Calculated properties

[SCAN] orthorhombic YHfCoNi [#26], [100] axis strained by +2.4%, remaining dimensions unchanged: density of states within about 0.2 eV of the Fermi energy = 0.731 states/eV per atom
[GGA-PBEsol] tetragonal Sr2HfTiO6 [#87] (remark: without LO-TO splitting): highest-frequency Γ mode without LO–TO splitting = 817 cm-1
[PBE+D3(BJ)] zincblende CdS [#216]: atomic volume = 25.3 Å³ per atom; vs experimental value: volume 24.81 Å³/atom (diffraction)
[GGA-PBEsol] orthorhombic FeCoTe2 [#44], +2.4% biaxial strain in (001), no Poisson relaxation: mean nearest-neighbour distance = 2.551 angstrom, minimum distance from Te to its nearest neighbors = 2.573 angstrom, maximum first-shell Te–neighbour separation r_max = 2.695 angstrom
[r²SCAN] TaW2 [Fmmm], +1.5% biaxial strain in the (001) plane: density of states within about 0.2 eV of the Fermi energy = 0.453 states/eV per atom, average vF = 7.403 10⁵ m/s, strain energy = 9.171 meV atom⁻¹, mean in-plane stress σ∥ (positive = tensile) = 5.661 GPa
[DFT-LDA] orthorhombic SiSn [#38] (remark: doubtful): density of states within about 0.2 eV of the Fermi energy = 0.110 states/eV per atom
[GGA-PBEsol] orthorhombic TiSi [#65], ε_[001] = -1%, uniaxial: density of states within about 0.2 eV of the Fermi energy = 0.541 states/eV per atom, strain energy = 0.911 meV atom⁻¹, uniaxial stress σ (positive in tension) = -2.008 GPa
[GGA-PBEsol] Cs6OBr4 [R-3c]: unit cell dimension a = 13.57 angstrom, c-axis length = 17.22 angstrom, density ρ = 4.111 g/cm³, mean nearest-neighbour distance = 3.126 angstrom, minimum distance from Cs to its nearest neighbors = 2.851 angstrom, maximum first-shell Cs–neighbour separation r_max = 2.851 angstrom
[PBEsol+U] NdGa3 [Pm-3m], -0.8% biaxial strain in the (001) plane: net magnetic moment μ = 0.00 μB/atom
[GGA-PBEsol] Co3NiGe4 [R3], -1.6% biaxial strain in the (0001) plane (remark: doubtful: the k-mesh, or the interpolation on it, may be too coarse): density of states within about 0.2 eV of the Fermi energy = 0.438 states/eV per atom
[GGA-PBE] GaAlN2 [P3m1]: C33 = 368.8 GPa, C44 = 96.93 GPa, Poisson's ratio (Voigt–Reuss–Hill average) = 0.246, empirically estimated Vickers hardness = 16.93 GPa, longitudinal acoustic velocity (polycrystalline average) = 8.486 km s⁻¹, transverse elastic wave velocity in the polycrystal = 4.925 km s⁻¹
[PET-OMAD-S (machine-learned potential)] A15 V3Ge [Pm-3n], -1.5% biaxial strain in the (001) plane: atomic volume = 12.8 Å³ per atom; vs experimental value: unstrained V3Ge (Pm-3n): volume 13.65 Å³/atom (diffraction)
[SevenNet-0 (machine-learned potential)] tetragonal WSiC2 [#115]: lowest ω_opt(Γ) (< 0 if imaginary) = 152.1 cm-1
[WC] rhombohedral AgLaNCl [#160], (0001)-plane biaxial strain: +3%: atomic volume = 20.3 Å³ per atom
[WC] stannite-type Cu2HgSiTe4: C44 = 27.37 GPa, Poisson's ratio (Voigt–Reuss–Hill average) = 0.334, longitudinal acoustic velocity (polycrystalline average) = 3.538 km s⁻¹, transverse elastic wave velocity in the polycrystal = 1.767 km s⁻¹, Debye temperature from elastic wave velocities = 194.3 K
[rev-vdW-DF2] Nb4SSe7 [P3m1], -1% biaxial strain in the (0001) plane: calculated band-gap energy = 0.00 eV
[GGA-PBEsol] tetragonal TiWRu2 [#123], at the lattice parameters of TiNbRu2: density of states within about 0.2 eV of the Fermi energy = 0.915 states/eV per atom, average vF = 3.271 10⁵ m/s
[GGA-PBEsol] tetragonal LaYSb2 [#123]: density of states within about 0.2 eV of the Fermi energy = 0.139 states/eV per atom
[PBE+rVV10L] TiSSe [P3m1] (remark: doubtful: it includes the strain energy of another functional's geometry): heat of formation = -1.25 eV atom⁻¹
[GGA-PBEsol] 2H delafossite CuAlO2: atomic volume = 9.9 Å³ per atom; vs experimental value: volume 9.99 Å³/atom (diffraction)
[DFT-LDA] tetragonal WMoO6 [#99], under 4.5 GPa: atomic volume = 13.3 Å³ per atom
[Stillinger-Weber (force field)] trigonal Cd2Zn2S3Se [#156], (0001)-plane biaxial strain: +3%: strain energy = 18.29 meV atom⁻¹, mean in-plane stress σ∥ (positive = tensile) = 4.126 GPa
[GGA-PBEsol] BN, sheet, +1.5% biaxial strain in its plane: calculated band-gap energy = 4.52 eV
[MACE-MPA-0 (machine-learned potential)] cubic Co8CN [#225]: longitudinal acoustic velocity (polycrystalline average) = 6.455 km s⁻¹, transverse elastic wave velocity in the polycrystal = 3.596 km s⁻¹, Debye temperature from elastic wave velocities = 552.0 K